BLYP gives SrPdIn2Ga2 [No. 36] (remark: doubtful: it includes the strain energy of another functional's geometry) a formation enthalpy of -0.4 eV atom⁻¹.

r²SCAN predicts that ordered Cu2GeSTe1.5Se0.5 [No. 1] has a density of states within about 0.4 eV of the Fermi energy of 0.300 states/eV per atom and a Cu2GeSSe2–Cu2GeSTe2 mixing energy (Imm2 endmembers as reference) of 7.978 meV atom⁻¹.

HSE predicts that orthorhombic CuGeO3 [Pmma] (remark: not the ground state) has a theoretical width of the largest electronic gap close to EF of 3.375 eV, a theoretical electronic gap between occupied and empty levels of 3.375 eV and a largest on-site spin moment of 0.751 Bohr magnetons. As measured, CuGeO3 (Pmma) has an optical gap of 3.5 eV (roughly, at an unstated temperature, from the absorption edge).

WC gives the (11-20) surface of MgHg3S3Se [R3m] (10.4 Å film) a CBM depth below vacuum of 4.5 eV.

HSE predicts that a Pt atom occupying a Ni lattice site (Pt_Ni) in IrNi2 [No. 139] (site fraction 1/18) has a ΔE_sub of -0.2 eV.

GGA-PBEsol predicts that Y2SbTe(11-20) [No. 166] (slab thickness = 8.6 Å) has a theoretical band gap Eg of 0.0 eV.

r²SCAN+D3(BJ)-ATM predicts that FrVTe2 [No. 15] (remark: doubtful: the gap is so narrow that the bands may be crossed or inverted) has a theoretical band gap Eg of 0.1 eV.

GGA-PBEsol gives a Cd atom occupying an Al lattice site (Cd_Al) (site 2 of 2) in TiNb2Ru6Al3 [No. 12] (site fraction 1/6) a density of states within about 0.4 eV of the Fermi energy of 0.587 states/eV per atom.

MS1 predicts that Nb8Au(101) [No. 139] (slab thickness = 9.5 Å) (remark: doubtful: it includes the strain energy of another functional's geometry) has an E_surf of 2.5 J/m².

rVV10 predicts that the neutral Se vacancy (V_Se) in SnSSe [No. 186] (relative to the pure elements, supercell of 24 atoms) has a formation energy of 1.0 eV.

optB88-vdW gives the (11-20) surface of BaPtAl2 [R3m] (10.9 Å film) (remark: doubtful) a density of states within about 0.2 eV of the Fermi energy of 0.567 states/eV per atom.

MS-B86bl predicts that the (001) surface of K2NiF4-type K2CoF4 [I4/mmm] (13.0 Å film) has a density of states within about 0.2 eV of the Fermi energy of 0.570 states/eV per atom, a spin polarization near the Fermi level of -100 % and a largest on-site spin moment of 2.733 Bohr magnetons.